Simulation summary

Ag1 F8 Ru1 [P4/nmm] by PBE -> volume 22.0 Å³ per atom
Al5 Au1 Y3 [P-62m] by r2SCAN -> density 5.29 g/cm³, energy above competing phases 28 meV/atom, cohesive energy 4.40 eV/atom, states at Fermi level 0.33 per eV per atom
I2 Sr1 [C2/m] by HSE06 -> calculated least direct gap 5.10 eV
Cr2 Mn1 O6 [P-1] by r2SCAN+U -> density 4.99 g/cm³, energy above competing phases 13 meV/atom, states at Fermi level 0.17 per eV per atom
Li4Ca3Si2N6 [P-1] by PBEsol -> net magnetic moment 0.00 μB per atom
tetragonal MgF₂ by r2SCAN -> density 3.18 g/cm³, energy above competing phases -3803 meV/atom, cohesive energy 4.99 eV/atom [observed: density = 3.148 g/cm³ (theoretical density), cohesive energy = 5.08 eV per atom]
Br1 Dy1 S1 [R-3m] by PBE -> formation energy -1.97 eV per atom
K1 Ni2 S3 [R-3m], compare: mixture by RPBE -> volume in RPBE 22.13 Å³ per atom, formation energy in RPBE -0.559 eV per atom
Ba1 O6 Sr1 W1 Zn1 [F-43m] by HSE06 -> calculated least direct gap 4.58 eV [observed: Ba1 O6 Sr1 W1 Zn1 (Fm-3m): band gap = 3.5 eV (powder, 295 K, diffuse reflectance)]
(C4H8S2)(Br2) [P-1] by r2SCAN+D4 -> energy above competing phases 70 meV/atom
Mn3 Na1 O6 [C2/m] by PBE -> formation energy -1.75 eV per atom
Ni2 Se1 Zn1 [I4/mmm] by r2SCAN -> density 8.50 g/cm³, energy above competing phases 529 meV/atom, cohesive energy 3.22 eV/atom, states at Fermi level 0.41 per eV per atom
elpasolite Cs₂LiCeBr₆ by r2SCAN+rVV10 -> volume 34.6 Å³ per atom
Ca1 Mg1 N4 Zr2 [R-3m] by r2SCAN -> density 5.09 g/cm³, energy above competing phases 13 meV/atom, cohesive energy 5.97 eV/atom
As4 K4 Mn2 Ti1 [I-42m], transition: Néel by r2SCAN+rVV10 fit to orders -> mean-field Néel temperature by the fit to orders 238 K, Curie-Weiss temperature by the fit to orders -240 K, magnon bandwidth by the fit to orders 26 meV, magnon speed by the fit to orders 11.8 km/s
Be1 Na1 P1 [P-6m2] by r2SCAN -> net magnetic moment 0.00 μB per atom
Lu2Ru2O7 [Fd-3m] by a test of r2SCAN's magnetic order (no splitting calculated) -> mean altermagnetic splitting in HSE06 0.000 eV
Hg2Ni3F12 [R-3], element: Ni by PBEsol+U+V (U and V by linear response) -> band gap by PBEsol+U+V 2.10 eV
Ca3CdS4 [Pmmm] by r2SCAN+rVV10 -> volume 22.1 Å³ per atom
Mn3 Nb1 O8 [Cmmm] by r2SCAN -> density 5.29 g/cm³, energy above competing phases 12 meV/atom, cohesive energy 5.50 eV/atom, states at Fermi level 0.11 per eV per atom
In1 Te2 Zr1 [R-3m] by r2SCAN+rVV10 -> shear modulus 22 GPa, Young's modulus 55 GPa
Ba3 Cr1 Te5 [P6₃/mcm] by the learned potential PET-OMATPES, at its own relaxed structure and not DFT's -> volume in a learned potential, at its own relaxed structure 34.28 Å³ per atom, formation energy in a learned potential, at its own relaxed structures -1.576 eV per atom, energy above rivals in a learned potential, at its own relaxed structures 45 meV per atom
Ge4 La3 Pt4 [Immm] by r2SCAN -> formation energy -1.09 eV per atom
KCaBiI6 [C2] by HSE06 -> calculated least direct gap 3.77 eV
F4 K1 Ru1 [Cmcm] by r2SCAN -> net magnetic moment 0.00 μB per atom
half-Heusler LiZnAs by r2SCANh -> calculated least direct gap 1.72 eV, density 4.75 g/cm³ [observed: band gap = 1.51 eV, density = 4.58 g/cm³ (zincblende)]
scheelite-type LiBiF₄ by HSE06 -> volume 13.1 Å³ per atom [observed: volume = 13.25 Å³/atom (diffraction)]
Ba2 Cu1 O6 U1 [I4/m] by r2SCAN -> volume 14.9 Å³ per atom
Ba2 Cr1 O3 [Immm] by r2SCAN -> volume 17.3 Å³ per atom
Bi1 F7 Mg1 [C2/c] by r2SCAN -> net magnetic moment 0.00 μB per atom
Ba2AuN [Fd-3m] by r2SCAN+rVV10 -> formation energy -0.62 eV per atom
As3 Au1 Cu2 Sr3 [Cmcm] by r2SCAN+rVV10 -> formation energy -0.98 eV per atom